Computed values

In the lab, BeO (P63mc) shows a volume of 6.90 Å³/atom (diffraction). At the PBEsol level, alpha-beryllium oxide shows a V/N of 6.9 Å3/atom.

Experimentally, InN (P63mc) at ambient pressure has a volume of 15.39 Å³/atom (diffraction). According to PBE, wurtzite indium nitride (at 1.5 GPa) has a V/N of 16.3 Å3/atom.

According to r2SCAN, TaRuCN (space group P3m1) has a V/N of 10.8 Å3/atom.

Experiment gives unstrained AlAs (F-43m) a volume of 22.67 Å³/atom (diffraction). At the PBEsol level, zinc-blende aluminum arsenide (+0.5% uniaxial strain along [001]) shows a V/N of 22.9 Å3/atom.

At the PET-OMat-S (machine-learned potential) level, Mg<sub>3</sub>PbSe<sub>4</sub> (space group Pm-3m, cubic) shows a V/N of 23.8 Å3/atom.

At the PBEsol level, AlBP<sub>2</sub> (space group P-4m2, tetragonal) (at 15 GPa) shows a V/N of 14.2 Å3/atom.

In experiments on SiOs (P213), the volume is 13.22 Å³/atom (diffraction). According to PET-MAD-S 1.6 (machine-learned potential), B2 SiOs has a V/N of 12.6 Å3/atom.

At the BLYP level, Ti<sub>2</sub>AlN (space group P6<sub>3</sub>/mmc, hexagonal) (-2% biaxial strain in the (0001) plane) shows a V/N of 13.4 Å3/atom.

As measured, Zr (Im-3m) has a volume of 23.72 Å³/atom (diffraction). At the PBEsol level, beta-zirconium (space group Im-3m, cubic) shows a V/N of 21.8 Å3/atom.

In experiments on HgF2 (Fm-3m), the volume is 14.17 Å³/atom (diffraction). According to r2SCAN, fluorite-type mercuric fluoride has a V/N of 14.3 Å3/atom.

At the SevenNet-l3i5 (machine-learned potential) level, WGeV (space group I4mm, tetragonal) shows a V/N of 14.6 Å3/atom.

As measured, CdS (P63mc) at ambient pressure has a volume of 25.12 Å³/atom (diffraction). According to PBE, wurtzite CdS (space group P63mc) (at 6 GPa) has a V/N of 24.2 Å3/atom.